Within r²SCAN+D3(BJ), Bi3Se3O2 in I4/mmm (at 2 GPa) is found to have a dilatation ΔV/V of -2.788 %.
Within LDA, α-AgGaO2 in R-3m is found to have a bulk modulus K of 171 GPa. In the lab, AgGaO2 (R-3m) shows a bulk modulus of 172 GPa (delafossite, powder, high-pressure X-ray diffraction).